Simulation summary

Crystal & Symmetry & Method & Atomic volume [Å³/atom] & experiment \\
\hline
wurtzite GaN & P6$_3$mc & PW91 & 11.9 & volume = 11.52 Å³/atom (diffraction) \\